* InAlSiO4 (space group R3c), temperature: 300: Boltzmann equation in PET-MAD, on a structure that the potential relaxed and DFT didn't average κL at 300 K (MLIP, BTE) 1.90 W m-1 K-1, largest principal value of the lattice thermal conductivity tensor at 300 K (machine learning interatomic potential, phonon BTE) 1.98 W m-1 K-1, lattice thermal conductivity along the least conductive direction at 300 K (BTE, machine-learned potential) 1.86 W m-1 K-1, lattice thermal conductivity anisotropy ratio κ_max/κ_min at 300 K (BTE, machine-learned potential) 1.06, mean phonon thermal conductivity κph at 300 K for isotopically pure material (Boltzmann transport, machine-learned force field) 1.90 W m-1 K-1, mean relative phonon linewidth at 300 K (BTE, machine-learning potential) 2.86 %
* Gd2O3 (space group Ia-3), temperature: 300: Boltzmann equation in PET-OMat, on a structure that the potential relaxed and DFT didn't (remark: without scattering by spins) average κL at 300 K (MLIP, BTE) 8.48 W m-1 K-1, largest principal value of the lattice thermal conductivity tensor at 300 K (machine learning interatomic potential, phonon BTE) 8.48 W m-1 K-1, lattice thermal conductivity along the least conductive direction at 300 K (BTE, machine-learned potential) 8.48 W m-1 K-1, lattice thermal conductivity anisotropy ratio κ_max/κ_min at 300 K (BTE, machine-learned potential) 1.00, mean phonon thermal conductivity κph at 300 K for isotopically pure material (Boltzmann transport, machine-learned force field) 8.53 W m-1 K-1, κph(300 K) along a from Boltzmann transport with a machine-learned force field 8.48 W m-1 K-1; vs experimental value: thermal conductivity = 0.1 W/(cm K)
* B1 MgS, temperature: 300: Boltzmann equation in PET-MAD, on a structure that the potential relaxed and DFT didn't average κL at 300 K (MLIP, BTE) 17.77 W m-1 K-1, largest principal value of the lattice thermal conductivity tensor at 300 K (machine learning interatomic potential, phonon BTE) 17.77 W m-1 K-1, lattice thermal conductivity along the least conductive direction at 300 K (BTE, machine-learned potential) 17.77 W m-1 K-1, lattice thermal conductivity anisotropy ratio κ_max/κ_min at 300 K (BTE, machine-learned potential) 1.00, mean phonon thermal conductivity κph at 300 K for isotopically pure material (Boltzmann transport, machine-learned force field) 18.72 W m-1 K-1, mean relative phonon linewidth at 300 K (BTE, machine-learning potential) 1.31 %
* CaSc2Zr3Co4Bi4Te2 (space group P3m1), temperature: 300: Boltzmann equation in PET-MAD, on a structure that the potential relaxed and DFT didn't average κL at 300 K (MLIP, BTE) 4.82 W m-1 K-1, largest principal value of the lattice thermal conductivity tensor at 300 K (machine learning interatomic potential, phonon BTE) 5.61 W m-1 K-1, lattice thermal conductivity along the least conductive direction at 300 K (BTE, machine-learned potential) 3.26 W m-1 K-1, lattice thermal conductivity anisotropy ratio κ_max/κ_min at 300 K (BTE, machine-learned potential) 1.72, mean phonon thermal conductivity κph at 300 K for isotopically pure material (Boltzmann transport, machine-learned force field) 4.88 W m-1 K-1, mean relative phonon linewidth at 300 K (BTE, machine-learning potential) 0.90 %
* GaAlN2 (space group P3m1), temperature: 300: Boltzmann equation in PET-MAD, on a structure that the potential relaxed and DFT didn't average κL at 300 K (MLIP, BTE) 123.30 W m-1 K-1, largest principal value of the lattice thermal conductivity tensor at 300 K (machine learning interatomic potential, phonon BTE) 148.56 W m-1 K-1, lattice thermal conductivity along the least conductive direction at 300 K (BTE, machine-learned potential) 72.76 W m-1 K-1, lattice thermal conductivity anisotropy ratio κ_max/κ_min at 300 K (BTE, machine-learned potential) 2.04, mean phonon thermal conductivity κph at 300 K for isotopically pure material (Boltzmann transport, machine-learned force field) 134.33 W m-1 K-1, mean relative phonon linewidth at 300 K (BTE, machine-learning potential) 0.23 %
* BiIr3S6 (space group P-31c), temperature: 300: Boltzmann equation in PET-MAD, on a structure that the potential relaxed and DFT didn't average κL at 300 K (MLIP, BTE) 5.25 W m-1 K-1, largest principal value of the lattice thermal conductivity tensor at 300 K (machine learning interatomic potential, phonon BTE) 7.04 W m-1 K-1, lattice thermal conductivity along the least conductive direction at 300 K (BTE, machine-learned potential) 1.66 W m-1 K-1, lattice thermal conductivity anisotropy ratio κ_max/κ_min at 300 K (BTE, machine-learned potential) 4.23, mean phonon thermal conductivity κph at 300 K for isotopically pure material (Boltzmann transport, machine-learned force field) 5.27 W m-1 K-1, mean relative phonon linewidth at 300 K (BTE, machine-learning potential) 1.20 %
* HgHfB2O6 (space group R-3), temperature: 300: Boltzmann equation in PET-MAD, on a structure that the potential relaxed and DFT didn't average κL at 300 K (MLIP, BTE) 3.86 W m-1 K-1, largest principal value of the lattice thermal conductivity tensor at 300 K (machine learning interatomic potential, phonon BTE) 4.24 W m-1 K-1, lattice thermal conductivity along the least conductive direction at 300 K (BTE, machine-learned potential) 3.12 W m-1 K-1, lattice thermal conductivity anisotropy ratio κ_max/κ_min at 300 K (BTE, machine-learned potential) 1.36, mean phonon thermal conductivity κph at 300 K for isotopically pure material (Boltzmann transport, machine-learned force field) 3.92 W m-1 K-1, mean relative phonon linewidth at 300 K (BTE, machine-learning potential) 2.12 %
* Lu2Si2O7 (space group C2/m), temperature: 300: Boltzmann equation in PET-MAD, on a structure that the potential relaxed and DFT didn't average κL at 300 K (MLIP, BTE) 7.45 W m-1 K-1, largest principal value of the lattice thermal conductivity tensor at 300 K (machine learning interatomic potential, phonon BTE) 9.19 W m-1 K-1, lattice thermal conductivity along the least conductive direction at 300 K (BTE, machine-learned potential) 5.86 W m-1 K-1, lattice thermal conductivity anisotropy ratio κ_max/κ_min at 300 K (BTE, machine-learned potential) 1.57, mean phonon thermal conductivity κph at 300 K for isotopically pure material (Boltzmann transport, machine-learned force field) 7.45 W m-1 K-1, mean relative phonon linewidth at 300 K (BTE, machine-learning potential) 1.92 %; vs experimental value: thermal conductivity = 8.7 W/(m K) (polycrystal, 295 K, steady-state thermoreflectance)
* Li2HfTiRh2GeSi (space group R3m), temperature: 300: Boltzmann equation in PET-OMat, on a structure that the potential relaxed and DFT didn't average κL at 300 K (MLIP, BTE) 9.62 W m-1 K-1, largest principal value of the lattice thermal conductivity tensor at 300 K (machine learning interatomic potential, phonon BTE) 10.26 W m-1 K-1, lattice thermal conductivity along the least conductive direction at 300 K (BTE, machine-learned potential) 8.35 W m-1 K-1, lattice thermal conductivity anisotropy ratio κ_max/κ_min at 300 K (BTE, machine-learned potential) 1.23, mean phonon thermal conductivity κph at 300 K for isotopically pure material (Boltzmann transport, machine-learned force field) 9.76 W m-1 K-1, mean relative phonon linewidth at 300 K (BTE, machine-learning potential) 0.74 %
* Mg7NiO8 (space group R-3m), temperature: 300: Boltzmann equation in PET-OMat, on a structure that the potential relaxed and DFT didn't (remark: without scattering by spins) average κL at 300 K (MLIP, BTE) 19.38 W m-1 K-1, largest principal value of the lattice thermal conductivity tensor at 300 K (machine learning interatomic potential, phonon BTE) 22.13 W m-1 K-1, lattice thermal conductivity along the least conductive direction at 300 K (BTE, machine-learned potential) 13.89 W m-1 K-1, lattice thermal conductivity anisotropy ratio κ_max/κ_min at 300 K (BTE, machine-learned potential) 1.59, mean phonon thermal conductivity κph at 300 K for isotopically pure material (Boltzmann transport, machine-learned force field) 20.93 W m-1 K-1, κph(300 K) along a from Boltzmann transport with a machine-learned force field 22.13 W m-1 K-1
* LuAlMoO6 (space group Pna2_1), temperature: 300: Boltzmann equation in PET-MAD, on a structure that the potential relaxed and DFT didn't average κL at 300 K (MLIP, BTE) 5.74 W m-1 K-1, mean phonon thermal conductivity κph at 300 K for isotopically pure material (Boltzmann transport, machine-learned force field) 5.78 W m-1 K-1, mean relative phonon linewidth at 300 K (BTE, machine-learning potential) 1.62 %, wave-like tunneling fraction of κL at 300 K from the Boltzmann transport equation with a machine learning potential 9.35 %, four-phonon scattering rate normalized to the total rate for heat-carrying phonons at 300 K (BTE with MLP force constants) 1.9 %, MLIP-BTE mean free path Λ50 at 50% thermal conductivity accumulation at 300 K 43.2 nm
* CdAsP (space group I212121), temperature: 300: Boltzmann equation in PET-MAD, on a structure that the potential relaxed and DFT didn't average κL at 300 K (MLIP, BTE) 3.60 W m-1 K-1, largest principal value of the lattice thermal conductivity tensor at 300 K (machine learning interatomic potential, phonon BTE) 4.83 W m-1 K-1, lattice thermal conductivity along the least conductive direction at 300 K (BTE, machine-learned potential) 2.75 W m-1 K-1, lattice thermal conductivity anisotropy ratio κ_max/κ_min at 300 K (BTE, machine-learned potential) 1.75, mean phonon thermal conductivity κph at 300 K for isotopically pure material (Boltzmann transport, machine-learned force field) 3.63 W m-1 K-1, mean relative phonon linewidth at 300 K (BTE, machine-learning potential) 1.60 %
* LiMnAlF6 (space group P4_2nm), temperature: 300: Boltzmann equation in PET-OMat, on a structure that the potential relaxed and DFT didn't average κL at 300 K (MLIP, BTE) 2.32 W m-1 K-1, largest principal value of the lattice thermal conductivity tensor at 300 K (machine learning interatomic potential, phonon BTE) 2.46 W m-1 K-1, lattice thermal conductivity along the least conductive direction at 300 K (BTE, machine-learned potential) 2.05 W m-1 K-1, lattice thermal conductivity anisotropy ratio κ_max/κ_min at 300 K (BTE, machine-learned potential) 1.20, mean phonon thermal conductivity κph at 300 K for isotopically pure material (Boltzmann transport, machine-learned force field) 2.32 W m-1 K-1, mean relative phonon linewidth at 300 K (BTE, machine-learning potential) 6.96 %
* CdBe4Te5 (space group R3m), temperature: 300: Boltzmann equation in PET-MAD, on a structure that the potential relaxed and DFT didn't average κL at 300 K (MLIP, BTE) 12.87 W m-1 K-1, largest principal value of the lattice thermal conductivity tensor at 300 K (machine learning interatomic potential, phonon BTE) 16.42 W m-1 K-1, lattice thermal conductivity along the least conductive direction at 300 K (BTE, machine-learned potential) 5.78 W m-1 K-1, lattice thermal conductivity anisotropy ratio κ_max/κ_min at 300 K (BTE, machine-learned potential) 2.84, mean phonon thermal conductivity κph at 300 K for isotopically pure material (Boltzmann transport, machine-learned force field) 14.34 W m-1 K-1, mean relative phonon linewidth at 300 K (BTE, machine-learning potential) 0.68 %
* YBO3 (space group Cmcm), temperature: 300: Boltzmann equation in PET-MAD, on a structure that the potential relaxed and DFT didn't average κL at 300 K (MLIP, BTE) 6.56 W m-1 K-1, largest principal value of the lattice thermal conductivity tensor at 300 K (machine learning interatomic potential, phonon BTE) 7.38 W m-1 K-1, lattice thermal conductivity along the least conductive direction at 300 K (BTE, machine-learned potential) 5.79 W m-1 K-1, lattice thermal conductivity anisotropy ratio κ_max/κ_min at 300 K (BTE, machine-learned potential) 1.27, mean phonon thermal conductivity κph at 300 K for isotopically pure material (Boltzmann transport, machine-learned force field) 6.58 W m-1 K-1, mean relative phonon linewidth at 300 K (BTE, machine-learning potential) 1.66 %
* BeZn2SiAs2Se2 (space group P-4m2), temperature: 300: Boltzmann equation in PET-MAD, on a structure that the potential relaxed and DFT didn't average κL at 300 K (MLIP, BTE) 22.03 W m-1 K-1, largest principal value of the lattice thermal conductivity tensor at 300 K (machine learning interatomic potential, phonon BTE) 24.60 W m-1 K-1, lattice thermal conductivity along the least conductive direction at 300 K (BTE, machine-learned potential) 16.88 W m-1 K-1, lattice thermal conductivity anisotropy ratio κ_max/κ_min at 300 K (BTE, machine-learned potential) 1.46, mean phonon thermal conductivity κph at 300 K for isotopically pure material (Boltzmann transport, machine-learned force field) 23.55 W m-1 K-1, mean relative phonon linewidth at 300 K (BTE, machine-learning potential) 0.58 %
* Hg3TeO6 (space group Ia-3), temperature: 300: Boltzmann equation in PET-MAD, on a structure that the potential relaxed and DFT didn't average κL at 300 K (MLIP, BTE) 1.70 W m-1 K-1, largest principal value of the lattice thermal conductivity tensor at 300 K (machine learning interatomic potential, phonon BTE) 1.70 W m-1 K-1, lattice thermal conductivity along the least conductive direction at 300 K (BTE, machine-learned potential) 1.70 W m-1 K-1, lattice thermal conductivity anisotropy ratio κ_max/κ_min at 300 K (BTE, machine-learned potential) 1.00, mean phonon thermal conductivity κph at 300 K for isotopically pure material (Boltzmann transport, machine-learned force field) 1.70 W m-1 K-1, mean relative phonon linewidth at 300 K (BTE, machine-learning potential) 1.50 %
* Pt2TeS (space group P42212), temperature: 300: Boltzmann equation in PET-MAD, on a structure that the potential relaxed and DFT didn't average κL at 300 K (MLIP, BTE) 1.39 W m-1 K-1, mean phonon thermal conductivity κph at 300 K for isotopically pure material (Boltzmann transport, machine-learned force field) 1.40 W m-1 K-1, mean relative phonon linewidth at 300 K (BTE, machine-learning potential) 1.21 %, wave-like tunneling fraction of κL at 300 K from the Boltzmann transport equation with a machine learning potential 15.33 %, four-phonon scattering rate normalized to the total rate for heat-carrying phonons at 300 K (BTE with MLP force constants) 5.6 %, MLIP-BTE mean free path Λ50 at 50% thermal conductivity accumulation at 300 K 29.6 nm
* LiZnGa3As4 (space group P-4m2), temperature: 300: Boltzmann equation in PET-MAD, on a structure that the potential relaxed and DFT didn't average κL at 300 K (MLIP, BTE) 12.83 W m-1 K-1, largest principal value of the lattice thermal conductivity tensor at 300 K (machine learning interatomic potential, phonon BTE) 13.72 W m-1 K-1, lattice thermal conductivity along the least conductive direction at 300 K (BTE, machine-learned potential) 11.04 W m-1 K-1, lattice thermal conductivity anisotropy ratio κ_max/κ_min at 300 K (BTE, machine-learned potential) 1.24, mean phonon thermal conductivity κph at 300 K for isotopically pure material (Boltzmann transport, machine-learned force field) 13.05 W m-1 K-1, mean relative phonon linewidth at 300 K (BTE, machine-learning potential) 0.87 %
* PbSnTeO6 (space group Pna2_1), temperature: 300: Boltzmann equation in PET-MAD, on a structure that the potential relaxed and DFT didn't average κL at 300 K (MLIP, BTE) 3.46 W m-1 K-1, mean phonon thermal conductivity κph at 300 K for isotopically pure material (Boltzmann transport, machine-learned force field) 3.48 W m-1 K-1, mean relative phonon linewidth at 300 K (BTE, machine-learning potential) 1.69 %, wave-like tunneling fraction of κL at 300 K from the Boltzmann transport equation with a machine learning potential 9.72 %, four-phonon scattering rate normalized to the total rate for heat-carrying phonons at 300 K (BTE with MLP force constants) 5.2 %, MLIP-BTE mean free path Λ50 at 50% thermal conductivity accumulation at 300 K 35.5 nm
* Y2O3 (space group Ia-3), temperature: 300: Boltzmann equation in PET-MAD, on a structure that the potential relaxed and DFT didn't average κL at 300 K (MLIP, BTE) 12.29 W m-1 K-1, largest principal value of the lattice thermal conductivity tensor at 300 K (machine learning interatomic potential, phonon BTE) 12.29 W m-1 K-1, lattice thermal conductivity along the least conductive direction at 300 K (BTE, machine-learned potential) 12.29 W m-1 K-1, lattice thermal conductivity anisotropy ratio κ_max/κ_min at 300 K (BTE, machine-learned potential) 1.00, mean phonon thermal conductivity κph at 300 K for isotopically pure material (Boltzmann transport, machine-learned force field) 12.29 W m-1 K-1, mean relative phonon linewidth at 300 K (BTE, machine-learning potential) 1.36 %; vs experimental value: thermal conductivity = 14 W/(m K) (cubic, polycrystal, 300 K)
* MgGeSb2 (space group I-42d), temperature: 300: Boltzmann equation in PET-MAD, on a structure that the potential relaxed and DFT didn't average κL at 300 K (MLIP, BTE) 7.08 W m-1 K-1, largest principal value of the lattice thermal conductivity tensor at 300 K (machine learning interatomic potential, phonon BTE) 7.19 W m-1 K-1, lattice thermal conductivity along the least conductive direction at 300 K (BTE, machine-learned potential) 7.03 W m-1 K-1, lattice thermal conductivity anisotropy ratio κ_max/κ_min at 300 K (BTE, machine-learned potential) 1.02, mean phonon thermal conductivity κph at 300 K for isotopically pure material (Boltzmann transport, machine-learned force field) 7.17 W m-1 K-1, mean relative phonon linewidth at 300 K (BTE, machine-learning potential) 0.96 %
* Hf7TeO16 (space group P1), temperature: 300: Boltzmann equation in PET-MAD, on a structure that the potential relaxed and DFT didn't average κL at 300 K (MLIP, BTE) 7.20 W m-1 K-1, largest principal value of the lattice thermal conductivity tensor at 300 K (machine learning interatomic potential, phonon BTE) 8.52 W m-1 K-1, lattice thermal conductivity along the least conductive direction at 300 K (BTE, machine-learned potential) 5.23 W m-1 K-1, lattice thermal conductivity anisotropy ratio κ_max/κ_min at 300 K (BTE, machine-learned potential) 1.63, mean phonon thermal conductivity κph at 300 K for isotopically pure material (Boltzmann transport, machine-learned force field) 7.22 W m-1 K-1, mean relative phonon linewidth at 300 K (BTE, machine-learning potential) 1.65 %
* ZnGa2SnN4 (space group I-4), temperature: 300, grain: 20: Boltzmann equation in PET-MAD, on a structure that the potential relaxed and DFT didn't average κL at 300 K (MLIP, BTE) 60.54 W m-1 K-1, largest principal value of the lattice thermal conductivity tensor at 300 K (machine learning interatomic potential, phonon BTE) 61.06 W m-1 K-1, lattice thermal conductivity along the least conductive direction at 300 K (BTE, machine-learned potential) 59.52 W m-1 K-1, lattice thermal conductivity anisotropy ratio κ_max/κ_min at 300 K (BTE, machine-learned potential) 1.03, mean phonon thermal conductivity κph at 300 K for isotopically pure material (Boltzmann transport, machine-learned force field) 68.19 W m-1 K-1, mean relative phonon linewidth at 300 K (BTE, machine-learning potential) 0.35 %
* ZnBeSe2 (space group R3m), temperature: 300: Boltzmann equation in PET-MAD, on a structure that the potential relaxed and DFT didn't average κL at 300 K (MLIP, BTE) 24.38 W m-1 K-1, largest principal value of the lattice thermal conductivity tensor at 300 K (machine learning interatomic potential, phonon BTE) 26.33 W m-1 K-1, lattice thermal conductivity along the least conductive direction at 300 K (BTE, machine-learned potential) 20.47 W m-1 K-1, lattice thermal conductivity anisotropy ratio κ_max/κ_min at 300 K (BTE, machine-learned potential) 1.29, mean phonon thermal conductivity κph at 300 K for isotopically pure material (Boltzmann transport, machine-learned force field) 26.94 W m-1 K-1, mean relative phonon linewidth at 300 K (BTE, machine-learning potential) 0.65 %
* NaLi2BaYCd2Sb4 (space group P2_1/m), temperature: 300: Boltzmann equation in PET-MAD, on a structure that the potential relaxed and DFT didn't average κL at 300 K (MLIP, BTE) 1.56 W m-1 K-1, largest principal value of the lattice thermal conductivity tensor at 300 K (machine learning interatomic potential, phonon BTE) 1.84 W m-1 K-1, lattice thermal conductivity along the least conductive direction at 300 K (BTE, machine-learned potential) 1.37 W m-1 K-1, lattice thermal conductivity anisotropy ratio κ_max/κ_min at 300 K (BTE, machine-learned potential) 1.34, mean phonon thermal conductivity κph at 300 K for isotopically pure material (Boltzmann transport, machine-learned force field) 1.57 W m-1 K-1, mean relative phonon linewidth at 300 K (BTE, machine-learning potential) 2.68 %
* Cs2Cd5Sb4 (space group Cmcm), temperature: 300: Boltzmann equation in PET-MAD, on a structure that the potential relaxed and DFT didn't (remark: without scattering by electrons) average κL at 300 K (MLIP, BTE) 0.56 W m-1 K-1, mean phonon thermal conductivity κph at 300 K for isotopically pure material (Boltzmann transport, machine-learned force field) 0.56 W m-1 K-1
* LiBe2AlS4 (space group I-4), temperature: 300, grain: 20: Boltzmann equation in PET-MAD, on a structure that the potential relaxed and DFT didn't average κL at 300 K (MLIP, BTE) 39.13 W m-1 K-1, largest principal value of the lattice thermal conductivity tensor at 300 K (machine learning interatomic potential, phonon BTE) 40.80 W m-1 K-1, lattice thermal conductivity along the least conductive direction at 300 K (BTE, machine-learned potential) 35.80 W m-1 K-1, lattice thermal conductivity anisotropy ratio κ_max/κ_min at 300 K (BTE, machine-learned potential) 1.14, mean phonon thermal conductivity κph at 300 K for isotopically pure material (Boltzmann transport, machine-learned force field) 40.09 W m-1 K-1, mean relative phonon linewidth at 300 K (BTE, machine-learning potential) 0.49 %
* AlSbO3 (space group R-3), temperature: 300: Boltzmann equation in PET-MAD, on a structure that the potential relaxed and DFT didn't average κL at 300 K (MLIP, BTE) 22.75 W m-1 K-1, mean phonon thermal conductivity κph at 300 K for isotopically pure material (Boltzmann transport, machine-learned force field) 22.88 W m-1 K-1, mean relative phonon linewidth at 300 K (BTE, machine-learning potential) 1.10 %, wave-like tunneling fraction of κL at 300 K from the Boltzmann transport equation with a machine learning potential 2.00 %, four-phonon scattering rate normalized to the total rate for heat-carrying phonons at 300 K (BTE with MLP force constants) 2.0 %, MLIP-BTE mean free path Λ50 at 50% thermal conductivity accumulation at 300 K 152.7 nm
* Mg2VO3 (space group P-3m1), temperature: 300: Boltzmann equation in PET-OMat, on a structure that the potential relaxed and DFT didn't average κL at 300 K (MLIP, BTE) 20.42 W m-1 K-1, largest principal value of the lattice thermal conductivity tensor at 300 K (machine learning interatomic potential, phonon BTE) 21.86 W m-1 K-1, lattice thermal conductivity along the least conductive direction at 300 K (BTE, machine-learned potential) 17.54 W m-1 K-1, lattice thermal conductivity anisotropy ratio κ_max/κ_min at 300 K (BTE, machine-learned potential) 1.25, mean phonon thermal conductivity κph at 300 K for isotopically pure material (Boltzmann transport, machine-learned force field) 21.45 W m-1 K-1, mean relative phonon linewidth at 300 K (BTE, machine-learning potential) 0.99 %
* LaLuO3 (space group R-3), temperature: 300: Boltzmann equation in PET-MAD, on a structure that the potential relaxed and DFT didn't average κL at 300 K (MLIP, BTE) 6.04 W m-1 K-1, largest principal value of the lattice thermal conductivity tensor at 300 K (machine learning interatomic potential, phonon BTE) 6.41 W m-1 K-1, lattice thermal conductivity along the least conductive direction at 300 K (BTE, machine-learned potential) 5.31 W m-1 K-1, lattice thermal conductivity anisotropy ratio κ_max/κ_min at 300 K (BTE, machine-learned potential) 1.21, mean phonon thermal conductivity κph at 300 K for isotopically pure material (Boltzmann transport, machine-learned force field) 6.04 W m-1 K-1, mean relative phonon linewidth at 300 K (BTE, machine-learning potential) 2.70 %
* ZnGeAs2 (space group P-4m2), temperature: 300: Boltzmann equation in PET-MAD, on a structure that the potential relaxed and DFT didn't average κL at 300 K (MLIP, BTE) 26.87 W m-1 K-1, largest principal value of the lattice thermal conductivity tensor at 300 K (machine learning interatomic potential, phonon BTE) 28.26 W m-1 K-1, lattice thermal conductivity along the least conductive direction at 300 K (BTE, machine-learned potential) 24.08 W m-1 K-1, lattice thermal conductivity anisotropy ratio κ_max/κ_min at 300 K (BTE, machine-learned potential) 1.17, mean phonon thermal conductivity κph at 300 K for isotopically pure material (Boltzmann transport, machine-learned force field) 28.19 W m-1 K-1, mean relative phonon linewidth at 300 K (BTE, machine-learning potential) 0.62 %; vs experimental value: ZnGeAs2 (I-42d): thermal conductivity = 11.3 W/(m K) (298 K)